Computed values

According to PET-MAD-S 1.6 (machine-learned potential), zinc blende aluminium phosphide has a volume of 20.5 Å³ per atom. At the DFT-PBE level, LuVHg [Fmm2, no. 42] ((010) in-plane biaxial strain of -3%, no out-of-plane cell relaxation) shows a net moment of 0.00 μB per atom. According to DFT (LDA), alpha-PtO2 [P-3m1] (+3.6% biaxial strain in the (0001) plane) has an energy relative to the unstrained cell of 40.35 meV/atom and a mean in-plane stress, positive in tension of 16.48 GPa. At the CHGNet 0.3.0 (machine-learned potential) level, L10 iron platinum (at 20 gigapascals) shows a volume of 12.1 Å³ per atom. When FePt (P4/mmm) at ambient pressure is measured, the volume is 13.70 Å³/atom (diffraction).